DFT results

hybrid DFT (HSE06) predicts that Li3ReO4 in I-42m (at 10 GPa) has an a of 4.928 Å, a unit-cell parameter c of 6.235 Å, a ρ_calc of 5.946 g/cm³, an average nearest-neighbor distance of 1.857 Å, a shortest Li–X distance (X in the first shell) of 1.908 Å and a d_max from Li to its first coordination shell of 1.972 Å.

hybrid DFT (HSE06) predicts that orthorhombic ordered K2Si0.5Ge0.5As2 in I222, #23 has an a of 6.490 Å, a unit-cell parameter b of 7.044 Å, a unit-cell parameter c of 13.37 Å, a ρ_calc of 3.027 g/cm³ and an average nearest-neighbor distance of 2.806 Å.

DFT (r2SCAN) predicts that monoclinic Ta10VZr in C2/m, #12 has an a of 9.352 Å, a unit-cell parameter b of 6.619 Å, a unit-cell parameter c of 7.379 Å, a ρ_calc of 14.99 g/cm³, an average nearest-neighbor distance of 2.833 Å and a conventional unit-cell parameter β of 108.8 deg.

DFT (r2SCAN) predicts that orthorhombic AsSr in Immm, #71 has an a of 4.656 Å, a unit-cell parameter b of 6.806 Å, a unit-cell parameter c of 8.289 Å, a ρ_calc of 4.110 g/cm³ and an average nearest-neighbor distance of 2.824 Å.

hybrid DFT (HSE06) gives trigonal ordered In0.5Ga0.25Al0.25P in P3m1, #156 (under 6 GPa) an a of 3.915 Å, a unit-cell parameter c of 12.97 Å, a ρ_calc of 4.343 g/cm³, an average nearest-neighbor distance of 2.380 Å, a shortest Ga–X distance (X in the first shell) of 2.336 Å and a d_max from Ga to its first coordination shell of 2.374 Å.

In the lab, LuO4V (zircon-type, I41/amd) shows a density of 6.266 g/cm³ (single crystal, 296 K, X-ray density, single-crystal X-ray diffraction). hybrid DFT (HSE06) gives scheelite LuO4V an a of 4.970 Å, a unit-cell parameter c of 11.05 Å, a ρ_calc of 7.054 g/cm³, an average nearest-neighbor distance of 1.810 Å, a shortest V–X distance (X in the first shell) of 1.710 Å and a d_max from V to its first coordination shell of 1.710 Å.

DFT (r2SCAN) predicts that trigonal Bi2S6Sr in P-31m, #162 (uniaxial strain ∥ [1-100]: -1%) has an a of 6.638 Å, a unit-cell parameter c of 6.579 Å, a ρ_calc of 4.579 g/cm³, an average nearest-neighbor distance of 2.662 Å, a shortest S–X distance (X in the first shell) of 2.615 Å and a d_max from S to its first coordination shell of 2.629 Å.

HSE06+D3 predicts that hexagonal AsClTe in P63mc, #186 (uniaxial strain ∥ [1-100]: -2.4%) has an a of 3.806 Å, a unit-cell parameter c of 12.46 Å, a ρ_calc of 4.981 g/cm³, an average nearest-neighbor distance of 2.727 Å, a shortest Te–X distance (X in the first shell) of 2.716 Å and a d_max from Te to its first coordination shell of 2.735 Å.

As measured, InPd2Zr (Fm-3m) has a = 6.553 Å (polycrystal, powder X-ray diffraction). DFT (r2SCAN) gives Heusler InPd2Zr an a of 6.586 Å, a ρ_calc of 9.739 g/cm³ and an average nearest-neighbor distance of 2.852 Å.

DFT (r2SCAN) predicts that tetragonal HfInZnZr in I4/mmm, #139 (under 15 GPa) has an a of 4.165 Å, a unit-cell parameter c of 16.34 Å, a ρ_calc of 10.54 g/cm³ and an average nearest-neighbor distance of 2.823 Å.

hybrid DFT (HSE06) gives BeGaAlSe4 in I-4 (+0.8% biaxial strain in the (001) plane) an a of 5.476 Å, a unit-cell parameter c of 10.60 Å, a ρ_calc of 4.406 g/cm³, an average nearest-neighbor distance of 2.296 Å, a shortest Al–X distance (X in the first shell) of 2.410 Å and a d_max from Al to its first coordination shell of 2.410 Å.

hybrid DFT (HSE06) predicts that rhombohedral Ga4HgP4Se in R3m, #160 ((0001) plane strained biaxially by +1.5%) has an a of 3.974 Å, a unit-cell parameter c of 48.95 Å, a ρ_calc of 5.077 g/cm³, an average nearest-neighbor distance of 2.394 Å, a shortest Hg–X distance (X in the first shell) of 2.447 Å and a d_max from Hg to its first coordination shell of 2.670 Å.

DFT (r2SCAN) predicts that CuAuSn in I4/mmm has an a of 4.121 Å, a unit-cell parameter c of 12.78 Å, a ρ_calc of 11.60 g/cm³ and an average nearest-neighbor distance of 2.684 Å.

DFT (r2SCAN) gives tetragonal LaO8TaTi2 in I-4m2, #119 an a of 7.046 Å, a unit-cell parameter c of 6.349 Å, a ρ_calc of 5.727 g/cm³ and an average nearest-neighbor distance of 1.883 Å.

DFT (r2SCAN) gives tetragonal AgAlSe4Si in I-4, #82 an a of 5.821 Å, a unit-cell parameter c of 10.23 Å, a ρ_calc of 4.587 g/cm³, an average nearest-neighbor distance of 2.361 Å, a shortest Si–X distance (X in the first shell) of 2.290 Å and a d_max from Si to its first coordination shell of 2.290 Å.

hybrid DFT (HSE06) predicts that orthorhombic ordered In0.8Al0.2P0.2As0.8 in Imm2, #44 has an a of 4.225 Å, a unit-cell parameter b of 4.225 Å, a unit-cell parameter c of 29.93 Å, a ρ_calc of 5.079 g/cm³, an average nearest-neighbor distance of 2.569 Å and a shortest In–X distance (X in the first shell) of 2.568 Å.